crystal	symmetry	system	method	calculated smallest direct gap [eV]	observed
Sb2S3 (diantimony trisulfide)	R-3m, #166	-	HSEsol	0.492	Sb2S3 (Pnma): smallest direct gap = 1.72 eV (single crystal, direct, optical absorption)
Pb2AsTaO6	Pmm2, #25	on the lattice of Pb2SbTaO6	DFT (PBE)	1.699	-
ZrPtSi	F-43m	on the lattice of TiPtSi	GW (G0W0@PBE)	2.515	-
2H-tungsten(IV) selenide	-	-	r²SCAN+rVV10	1.598	smallest direct gap = 1.69 eV (as the energy of the A exciton, extrapolated to 0 K, by reflectance contrast spectroscopy, on a flake 20 nm thick)
zincblende aluminium arsenide	F-43m, #216	at 3 GPa	PBE+D3(BJ)	2.320	AlAs (zinc blende, F-43m) at ambient pressure: smallest direct gap = 3.03 eV (300 K)
Y2InGaO6	P-6m2, #187	at 3 GPa	GW (G0W0@PBEsol)	4.047	-
TlPbCl2Br	Pmma, #51	at 6 GPa	WC	1.699	-
CdZn2S3	P3m1, #156	-0.8% biaxial strain in the (0001) plane	HSE06@PBE	2.492	-
RbLaTiO4	I4mm, #107	-	BLYP	2.434	-
2H-SiGe	-	+1.2% biaxial strain in the (11-20) plane	DFT (PBE)	0.396	-
Cd4TeSeS2	Cm, #8	-	HSE06 hybrid DFT	1.062	-
WSeTe	-	nanosheet	r²SCAN+rVV10	1.626	-
AlB2N3	P6_3mc, #186	+0.5% biaxial strain in the (0001) plane	GW (G0W0@PBEsol)	6.769	-
SnSi3O8	P3, #143	-	r2SCAN meta-GGA	4.204	-
ZnSiN2	P3m1	-	PBE+D3(BJ)	0.733	-
fluorite cadmium difluoride	-	+1.6% biaxial strain in the (111) plane	AM05	3.307	unstrained CdF2 (Fm-3m): smallest direct gap = 8.7 eV
La2ZnPbO6	P4/mmm, #123	-	r2SCAN meta-GGA	2.091	-
WO3 (tungstia)	P4/nmm, #129	-1% biaxial strain in the (001) plane	GW (G0W0@PBE)	1.192	unstrained WO3 (P21/c): smallest direct gap = 3.5 eV (direct optical gap, photoelectrochemical)
GeBi2Te4	R-3m	at 3 GPa	HSE06 hybrid DFT	0.685	GeBi2Te4 (R-3m) at ambient pressure: optical gap = 0.23 eV (298 K)
Al2SnWO8	Cm, #8	+1.12% shear strain between [100] and [010]	HSE06@PBE	3.948	-
Ba3SrO4	Pm-3m	+1.5% shear strain between [110] and [001]	PBE0@PBE	4.404	-
MgCdF4	Cmmm, #65	+3% biaxial strain in the (010) plane	GW (G0W0@PBE)	7.577	-
Ba2CdB6O12	R-3, #148	-	vdW-DF2	4.643	-
Cd2SeTe	R3m, #160	-	PBEsol0	1.676	-